We ran DFT-r2SCAN on rhombohedral Ba2PtSe (No. 166) and found that its me* is 0.35 m_0. When monoclinic Al3GaGeSb2Te (No. 8) is calculated with DFT-r2SCAN, the formation energy is -0.26 eV per atom. When Ba4SSe3 (Cmmm) (+2.4% biaxial strain in the (100) plane) is calculated with r2SCAN+SOC, the computed energy band gap is 2.29 eV. When L10 CoPt (+2.4% [110] uniaxial strain, lateral dimensions fixed) is calculated with DFT-r2SCAN, the computed energy band gap is 0.00 eV. In experiments on unstrained CoPt (phase not stated), the band gap is 0 eV (metallic, no gap). When tetragonal LaRuSi3 (No. 107) is calculated with DFT-r2SCAN, the V/N is 18.1 Å³ per atom. When cubic VRuFe4 (No. 216) (fixed TaRuFe4 cell) is calculated with WC (remark: doubtful), the magnetization M is 1.32 μ_B/atom. We ran PET-OMat-S (machine-learned potential) on monoclinic Li2Al2SeS3 (No. 5) and found that its V/N is 21.0 Å³ per atom. We ran DFT-PBEsol on BaAl2PtSi (I4mm) and found that its product of resistivity and electron mean free path in the ab plane is 12.80 10⁻¹⁶ Ω m², its ρλ product along [001] is 24.98 10⁻¹⁶ Ω m², its Hill-averaged Poisson ratio is 0.276, its longitudinal wave velocity of the polycrystalline aggregate is 4.680 km s⁻¹, its vt (polycrystal) is 2.605 km s⁻¹ and its θD from the mean sound velocity is 315.4 K. We ran BEEF-vdW on monoclinic Pt5Ge (No. 12) and found that its electronic density of states near the Fermi level (within about 0.2 eV) is 0.957 states/eV per atom. When tetragonal NiCo2Al3 (No. 123) is calculated with AM05, the computed energy band gap is 0.00 eV. When orthorhombic Ba2MgO3 (No. 71) is calculated with mBEEF (remark: doubtful), the mh* (harmonic average over directions) is 1.620 m_0. We ran HSE06+D3 on triclinic HHgCl3 (No. 2) (under 3 GPa) and found that its computed lowest direct bandgap is 4.202 eV. We ran DFT-r2SCAN on cubic Ti6PtPd (No. 200) and found that its lattice parameter a is 5.032 Å, its density ρ is 7.672 g cm⁻³ and its ⟨dNN⟩ is 2.574 Å. We ran DFT-PBEsol on rhombohedral ordered Mg0.4Cd0.6S (No. 160) (under 2 GPa) and found that its lowest ω_opt(Γ) (< 0 if imaginary) is 28.36 1/cm, its ε∞ (isotropic average) is 5.314, its static refractive index n(0) averaged over directions is 2.305 and its linear birefringence (e-ray index minus o-ray index) is -0.023. When orthorhombic Mg2CdO3 (No. 63) (fixed Mg2ZnO3 cell) is calculated with DFT-HSE06, the computed energy band gap is 3.02 eV. We ran DFT-r2SCAN on In5AlSb6 (Pmm2) (remark: without LO-TO splitting) and found that its highest Γ-point phonon frequency is 300 1/cm. When orthorhombic Ti6Nb2VZn3 (No. 65) (-2.4% isotropic strain within the (001) plane) is calculated with DFT-r2SCAN, the lattice parameter a is 4.434 Å, the unit cell dimension b is 13.34 Å, the unit-cell parameter c is 6.430 Å, the density ρ is 6.290 g cm⁻³, the ⟨dNN⟩ is 2.708 Å and the shortest V–neighbor distance in the first coordination shell is 2.690 Å. We ran DFT-PBEsol on Ga3As2Sb (Cm) and found that its lowest ω_opt(Γ) (< 0 if imaginary) is 46.63 1/cm. When ζ′-Au5Sn is calculated with DFT-PBEsol, the electronic density of states near the Fermi level (within about 0.2 eV) is 0.273 states/eV per atom. We ran DFT-PBEsol on Ti2PtNiGe2 (P-4m2) and found that its me* is 0.92 m_0. We ran HSE06+D3(BJ) on NbMoSe3Te (P3m1) and found that its electronic density of states near the Fermi level (within about 0.2 eV) is 0.368 states/eV per atom. We ran MACE-MPA-0 (machine-learned potential) on hexagonal Sc3GaN (No. 194) and found that its V/N is 17.4 Å³ per atom. When BaIrF6 (R-3m) is calculated with DFT (LDA), the lowest ω_opt(Γ) (< 0 if imaginary) is -91.06 1/cm. When orthorhombic Ti2SnGeO8 (No. 65) is calculated with PET-OMAD-S (machine-learned potential) (remark: without LO-TO splitting), the highest Γ-point phonon frequency is 770 1/cm. We ran DFT-r2SCAN on rhombohedral Mg2CdZnSe4 (No. 160) and found that its static relative permittivity is 8.2. When Cr3Al (Fm-3m) (on the lattice of Co3Al) is calculated with PBEsol+DMFT, the largest screened d-shell local moment in the paramagnetic phase is 0.634 μ_B, the maximum instantaneous local moment of a d shell is 2.111 μ_B and the QP mass enhancement is 1.583. When orthorhombic AgAl3 (No. 63) is calculated with DFT-PBEsol, the V/N is 16.3 Å³ per atom. We ran PET-MAD-S 1.6 (machine-learned potential) on tetragonal Ca4AsSeSCl (No. 119) (+0.5% [100] uniaxial strain) and found that its energy relative to the unstrained structure is 0.225 meV/atom and its σ (uniaxial, tension positive) is 0.540 GPa. We ran DD-PBE0 on orthorhombic BN (No. 42) (+2% isotropic strain within the (010) plane) and found that its computed lowest direct bandgap is 6.387 eV. Measurements on BN (hexagonal (h-BN), P63/mmc) find a smallest direct gap of 6.45 eV (film, doped, 300 K, photocurrent excitation spectroscopy). When tetragonal Ti4Fe (No. 87) (under 6 GPa) is calculated with DFT-PBEsol, the electronic density of states near the Fermi level (within about 0.2 eV) is 1.238 states/eV per atom. When tetragonal GaAl2P2Sb (No. 119) is calculated with DFT-PBEsol, the formation energy is -0.31 eV per atom. We ran DFT-PBEsol on orthorhombic BaCaZnTe3 (No. 63) (+4.5% shear, axes [001] and [100]) and found that its energy relative to the unstrained structure is 4.113 meV/atom and its shearing stress is 0.917 GPa.